DFT results

[r²SCAN] rhombohedral ReBaF6 in R-3: magnetization M = 0.38 μB per atom
[HSE06] rhombohedral NaClF6 in R-3: softest optical mode frequency at q = 0 (negative if unstable) = -93.04 cm-1
[TASK] orthorhombic Al3GaP3As in Pmm2: calculated minimum direct band gap = 2.456 eV
[r²SCANh] orthorhombic Sr2OIBr in Ima2, biaxially strained by +1.5% in the (100) plane, cell otherwise fixed: calculated minimum direct band gap = 4.678 eV, strain energy per atom = 2.074 meV per atom, average in-plane stress (tensile positive) = 0.692 GPa
[SevenNet-0 (machine-learned potential)] hexagonal NiTiGe in P-6m2: B0 = 185 GPa
[SevenNet-0+D3(BJ) (machine-learned potential)] monoclinic AgCaI2Br in C2: ΔHf = -1.38 eV/atom
[PBEsol] orthorhombic copper(I) chromite in Cmcm: length of lattice vector a = 2.958 angstrom, b-axis length = 4.923 angstrom, lattice parameter c = 11.49 angstrom, density = 5.856 g/cm³, average nearest-neighbor distance = 1.868 angstrom, min. Cu–1NN distance = 1.835 angstrom
[PET-OMat-S (machine-learned potential)] orthorhombic BiFe4As in Imma: softest optical mode frequency at q = 0 (negative if unstable) = 56.15 cm-1
[LDA] Zn3Al2 in I4/mmm: calculated bandgap = 0.00 eV
[LDA] tetragonal CaCsP in P4/nmm: total (electronic + ionic) dielectric constant = 12.5
[LDA] tetragonal Ga2CuAuTe4 in I-42m: cell volume per atom = 28.1 Å³ per atom
[r²SCAN] monoclinic Ca2C3 in C2/m (remark: without LO-TO splitting): highest-frequency Γ mode without LO–TO splitting = 1673 cm-1
[PBEsol] orthorhombic ZnCd3TeS3 in Pmm2: transverse acoustic velocity vT in polycrystalline form = 1.934 km/s, Debye temperature derived from elastic moduli = 220.4 K
[MACE-MPA-0+D3(BJ) (machine-learned potential)] rhombohedral AlAuS2 in R-3m: cell volume per atom = 19.1 Å³ per atom
[M06-SX] trigonal AlGa5P4As2 in P3m1, -1% axial strain in the [11-20] direction: calculated bandgap = 1.07 eV
[HSE06] cotunnite-type plumbous bromide in Pnma, external pressure of 6 GPa: calculated minimum direct band gap = 4.097 eV [lab value: PbBr2 (Pnma) at ambient pressure: band gap = 4.1 eV (8 K, two-photon excitation spectroscopy)]
[r²SCAN-L] tetragonal PtCa2SrBa in P4/mmm: ΔHf = -0.45 eV/atom
[OFR2] Ta2VGeSi5 in C2 (remark: doubtful: it includes the strain energy of another functional's geometry): ΔHf = -0.37 eV/atom
[PET-MAD-S 1.6+D3(BJ) (machine-learned potential)] chalcopyrite silver thioaluminate: ΔHf = -0.96 eV/atom
[PBEsol] NaCaLuH6 in P-6, -1% biaxial strain in the (0001) plane: total (electronic + ionic) dielectric constant = 11.2
[LDA] tetragonal InGa4P2Bi3 in I-4m2 (remark: doubtful: it includes the strain energy of another functional's geometry): ΔHf = -0.02 eV/atom
[r²SCAN] monoclinic BiLaK2S4 in P2/m: ΔHf = -1.59 eV/atom
[HSEsol] Y5Si2O12 in C2/m: calculated bandgap = 0.00 eV
[SevenNet-0 (machine-learned potential)] orthorhombic AlGa3AsSb3 in Pmm2, +2.4% (100) biaxial strain (remark: without LO-TO splitting): highest-frequency Γ mode without LO–TO splitting = 289 cm-1
[HSE06] cubic BiCaAu: calculated bandgap = 0.00 eV
[rev-vdW-DF2] Li3Tl in Fm-3m, +1% biaxial strain in the (111) plane (remark: without LO-TO splitting): highest-frequency Γ mode without LO–TO splitting = 347 cm-1
[Stillinger-Weber (force field)] rhombohedral HgCd4SeTe4 in R3m: cell volume per atom = 32.6 Å³ per atom
[MS2] CaMn2As2 in P-3m1, +3% biaxial strain in the (0001) plane (remark: not the ground state; doubtful: the run may have ended in a false, metastable or unconverged electronic or spin state): near-Fermi-level density of states (DOS, window half-width ≈ 0.2 eV) = 1.056 states/eV per atom, spin polarization near the Fermi level = -19.46 %, largest on-site spin moment = 2.095 Bohr magnetons
[B3LYP] monoclinic Al2Cs2As2S in C2/m (remark: without LO-TO splitting): highest-frequency Γ mode without LO–TO splitting = 371 cm-1
[PET-OMAD-S (machine-learned potential)] orthorhombic Sn4CdZn3Sc4 in Imm2: softest optical mode frequency at q = 0 (negative if unstable) = -51.91 cm-1
[SevenNet-0 (machine-learned potential)] LiMg2GaS4 in I-42m: cell volume per atom = 21.8 Å³ per atom
[LDA] orthorhombic CdAg2SiS4 in Pmn21 (remark: doubtful: it includes the strain energy of another functional's geometry): ΔHf = -0.50 eV/atom